Simulation summary

According to PET-OMat-S (machine-learned potential), ZnSnTe2 (R-3m, #166) (m/n superlattice, m = 1, n = 1) has an energy of formation of -0.24 eV per atom.

According to LDA, TiSnSe4 (C2/m) (remark: doubtful: it includes the strain energy of another functional's geometry) has an energy of formation of -0.70 eV per atom.

Experimentally, BaSi2 (Pnma) has a formation enthalpy of -140 kJ/mol, or -0.484 eV/atom (powder, Knudsen effusion vapour pressures). At the PET-OMAD-S (machine-learned potential) level, BaSi2 (P6/mmm, #191) shows an energy of formation of -0.39 eV per atom.

According to r2SCAN+D3(BJ)-ATM, AuSF (C2/m, #12) has an energy of formation of -0.49 eV per atom.

At the PBEsol level, TaFeNi2 (P4/mmm, #123) shows an energy of formation of -0.27 eV per atom.

At the PBEsol level, RuPt4Au (Amm2) shows an energy of formation of 0.12 eV per atom.

At the SevenNet-0 (machine-learned potential) level, NiSiGe (P4/nmm, #129) (m/n superlattice, m = 1, n = 1) shows an energy of formation of -0.29 eV per atom.

According to HSE06, Mg3Cd3Se2Te4 (Cm, #8) has an energy of formation of -0.90 eV per atom.

At the rev-vdW-DF2 level, ordered GaTe0.25Se0.25S0.5 (P3m1, #156) (m/n superlattice, m = 3, n = 3) shows an energy of formation of -0.54 eV per atom.

According to LDA, Ti2AlO (P63/mmc, #194) (remark: doubtful: it includes the strain energy of another functional's geometry) has an energy of formation of -1.72 eV per atom.

According to PBEsol, WPd4 (I4/m) has an energy of formation of -0.13 eV per atom.

According to vdW-DF-cx, LaYRh2In4 (Amm2, #38) (m/n superlattice, m = 1, n = 1) (remark: doubtful: it includes the strain energy of another functional's geometry) has an energy of formation of -0.62 eV per atom.

According to r2SCAN, Sr2AgPdAu8 (P-6m2, #187) (m/n superlattice, m = 1, n = 1) has an energy of formation of -0.49 eV per atom.

At the HSE06 level, BaAgS2 (Cmcm, #63) shows an energy of formation of -1.10 eV per atom.

In experiments on RhAl (Pm-3m), the formation enthalpy is -212.7 kJ/mol (powder, direct synthesis calorimetry). According to HSE06, B2 RhAl (Pm-3m, #221) (remark: doubtful: it includes the strain energy of another functional's geometry) has an energy of formation of -1.36 eV per atom.

At the LDA level, CsKAgF5 (Pmmm, #47) (m/n superlattice, m = 1, n = 1) (remark: doubtful: it includes the strain energy of another functional's geometry) shows an energy of formation of -2.20 eV per atom.

According to MACE-MPA-0 (machine-learned potential), ordered HfTa0.5Nb0.5Cr4 (P-4m2, #115) (m/n superlattice, m = 2, n = 2) has an energy of formation of -0.11 eV per atom.

At the r2SCAN level, WAs (Pnma) shows an energy of formation of 0.02 eV per atom.

According to OFR2, PtSiGe (P4/nmm) (1 + 1 superlattice) has an energy of formation of -0.36 eV per atom.

At the r2SCAN level, ordered MnFe2Sn0.5Si0.5 (P4/mmm, #123) (m/n superlattice, m = 1, n = 1) (remark: doubtful: it includes the strain energy of another functional's geometry) shows an energy of formation of 0.11 eV per atom.

According to rev-vdW-DF2, TiVMo2Se4Te4 (P3m1) (2 + 2 superlattice) has an energy of formation of -0.55 eV per atom.

At the HSE06 level, ZnSiAsP (P-4, #81) (m/n superlattice, m = 2, n = 2) shows an energy of formation of -0.33 eV per atom.

At the PBEsol level, Ba3Sr3Sn2O2 (R-3m) (2 + 2 superlattice) shows an energy of formation of -1.54 eV per atom.

At the r2SCAN level, Ni6CuAu (P2/c, #13) (m/n superlattice, m = 2, n = 2) (remark: doubtful: it includes the strain energy of another functional's geometry) shows an energy of formation of 0.08 eV per atom.

According to PET-MAD-S 1.6 (machine-learned potential), ordered SrPt2Sn0.5Ge0.5Si (P-4m2, #115) (m/n superlattice, m = 1, n = 1) has an energy of formation of -0.91 eV per atom.

At the HSE06 level, RuPtCoNi2Al3 (R3m) (1 + 1 superlattice) (remark: doubtful: it includes the strain energy of another functional's geometry) shows an energy of formation of -0.71 eV per atom.

According to rSCAN, ordered Ba0.5Sr0.5ZrAs2 (P-6m2, #187) (m/n superlattice, m = 1, n = 1) (remark: doubtful: it includes the strain energy of another functional's geometry) has an energy of formation of -1.33 eV per atom.

According to AM05, ZrCrV4C2 (C2/m, #12) (m/n superlattice, m = 2, n = 2) (remark: doubtful: it includes the strain energy of another functional's geometry) has an energy of formation of -0.27 eV per atom.

At the r2SCAN level, Ta4FeP (P4/mcc, #124) (remark: doubtful: it includes the strain energy of another functional's geometry) shows an energy of formation of -0.36 eV per atom.

According to PET-MAD-S 1.6 (machine-learned potential), ordered SnPbS0.5Se0.5Te (R-3m, #166) (m/n superlattice, m = 4, n = 4) has an energy of formation of -0.46 eV per atom.

At the r2SCAN+rVV10 level, Pd2NiPtSi2 (Pmm2) (3 + 3 superlattice) shows an energy of formation of -0.65 eV per atom.

At the r2SCAN level, InGa3PNAs2 (Pm, #6) (m/n superlattice, m = 2, n = 2) shows an energy of formation of -0.27 eV per atom.